Computed values

compound  symmetry  case  method  remark  result  observed
MgPd  Pm$\bar{3}$m  lattice fixed to that of MgAu  EAM (force field)  -  single-crystal elastic constant C11 53.93 GPa; single-crystal elastic constant C12 66.89 GPa; single-crystal elastic constant C44 52.20 GPa  -
delafossite copper scandium oxide  R$\bar{3}$m  -  rigid-ion Morse (force field)  -  single-crystal elastic constant C11 226.5 GPa; single-crystal elastic constant C12 69.24 GPa; single-crystal elastic constant C13 82.55 GPa; single-crystal elastic constant C33 519.0 GPa; single-crystal elastic constant C44 -9.17 GPa  -
CaC2-I  I4/mmm  -  DFT-PBEsol  -  single-crystal elastic constant C11 104.3 GPa; single-crystal elastic constant C12 31.92 GPa; single-crystal elastic constant C13 16.98 GPa; single-crystal elastic constant C33 250.0 GPa; single-crystal elastic constant C44 -2.12 GPa  -
RhGa$_3$  Pm$\bar{3}$m  -  PET-OMAD-S (machine-learned potential)  doubtful: the cell is unstable against strain in DFT  single-crystal elastic constant C11 140.7 GPa; single-crystal elastic constant C12 101.8 GPa; single-crystal elastic constant C44 -8.66 GPa  -
CaSn$_2$Sb$_2$  P$\bar{3}$m1  -  PET-OMAD-S (machine-learned potential)  -  single-crystal elastic constant C11 48.16 GPa; single-crystal elastic constant C12 55.64 GPa; single-crystal elastic constant C13 26.23 GPa; single-crystal elastic constant C33 58.88 GPa; single-crystal elastic constant C44 13.31 GPa  -
TaWAl4  P4/mmm  -  PET-MAD-S 1.6 (machine-learned potential)  doubtful: the cell is unstable against strain in DFT  single-crystal elastic constant C11 141.8 GPa; single-crystal elastic constant C12 217.3 GPa; single-crystal elastic constant C13 79.52 GPa; single-crystal elastic constant C33 253.4 GPa; single-crystal elastic constant C44 154.1 GPa  -
tetragonal perovskite lead titanate  -  at 20 gigapascals  DFT-PBEsol  -  single-crystal elastic constant C11 454.9 GPa; single-crystal elastic constant C12 177.5 GPa; single-crystal elastic constant C13 182.0 GPa; single-crystal elastic constant C33 362.9 GPa  PbTiO3 (P4mm) at ambient pressure: C12 = 101 GPa (Brillouin scattering), C13 = 77 GPa (single crystal, Brillouin scattering); PbTiO3 (tetragonal, P4mm) at ambient pressure: C11 = 237 GPa, C33 = 66 GPa
CoTiAl$_3$  P3m1  -  EAM (force field)  -  single-crystal elastic constant C11 51.56 GPa; single-crystal elastic constant C12 75.54 GPa; single-crystal elastic constant C13 47.60 GPa; single-crystal elastic constant C33 107.4 GPa; single-crystal elastic constant C44 9.38 GPa  -